First-principles data

At the r2SCAN+rVV10 level, Ni2Cu2N in P4/mmm (+1.6% uniaxial strain along [110]) shows a net spin moment of 0.14 μB/atom.
According to DFT-PBE, Ca2CoReO6 in I4/m has a net spin moment of 0.20 μB/atom.
According to PBE+U, MgCo2O4 in Fd-3m has a net spin moment of 0.00 μB/atom.
According to WC, Mn5Ga3 in P6_3/mcm has a net spin moment of 1.81 μB/atom.
At the revPBE level, In2MnFeO6 in R3 (on the lattice of Bi2MnFeO6) shows a net spin moment of 0.77 μB/atom.
At the DFT-PBEsol level, Ba2LaRuO6 in P-1 (+1% uniaxial strain along [100]) shows a net spin moment of 0.30 μB/atom.
According to DFT (r2SCAN), MgCo2F8 in I422 has a net spin moment of 0.00 μB/atom.
According to DFT-PBEsol, Cu2FeSnSe4 (copper iron tin selenide) in Fmm2 (-0.8% biaxial strain in the (100) plane) has a net spin moment of 0.00 μB/atom.
At the PBE+U level, Na2Mn2O3 in P4_32_12 shows a net spin moment of 0.00 μB/atom.
At the DFT (LDA) level, Na2AgMnF6 in Fm-3m shows a net spin moment of 0.40 μB/atom.
According to DFT-PBE, ZnMn2Te4 in Fd-3m has a net spin moment of 1.12 μB/atom.
At the DFT-PBEsol level, Ni3Fe in C2/m shows a net spin moment of 1.11 μB/atom. Experimentally, Ni3Fe (Pm-3m) has a saturation moment per atom of 1.183 μB (magnetic induction).
According to DFT (r2SCAN), Fe2Ni in I4/mmm (at 4.5 GPa) has a net spin moment of 2.05 μB/atom.
According to DFT (r2SCAN), RuCo3Si4 in R3 (+2% biaxial strain in the (0001) plane) has a net spin moment of 0.16 μB/atom.
At the DFT (r2SCAN) level, manganese(II) aluminate spinel shows a net spin moment of 0.00 μB/atom.
According to DFT-PBE, Fe3PtPdNi in Pmm2 has a net spin moment of 1.65 μB/atom.
At the DFT (r2SCAN) level, Ba2VGe2O8 in P4bm shows a net spin moment of 0.08 μB/atom.
At the optB88-vdW level, MnCoAl2 in P4/mmm shows a net spin moment of 0.36 μB/atom.
According to DFT-PBEsol, LaMn2Ge2 in I4/mmm (-1.5% biaxial strain in the (001) plane) has a net spin moment of 0.83 μB/atom. Experimentally, LaMn2Ge2 (I4/mmm) has a net moment of 0.624 μB/atom (roughly, the net moment of a noncollinear order, at 10 K, by SQUID magnetometry, on a single crystal).
At the DFT-PBEsol level, Pb2BiVO6 in P4/mmm (at 3 GPa) (remark: not the ground state) shows a net spin moment of 0.10 μB/atom.
According to DFT-PBE, a two-dimensional (2D) nanosheet of Sn2CrMoTe6 has a net spin moment of 0.60 μB/atom.
According to DFT-PBEsol, ZrV3O8 in C2/m (-2% uniaxial strain along [010]) has a net spin moment of 0.25 μB/atom.
According to DFT (r2SCAN), Pt2MnGa in Fm-3m has a net spin moment of 1.11 μB/atom.
At the DFT (LDA) level, MnCoAs4 in P2/m (+1% biaxial strain in the (001) plane) shows a net spin moment of 0.13 μB/atom.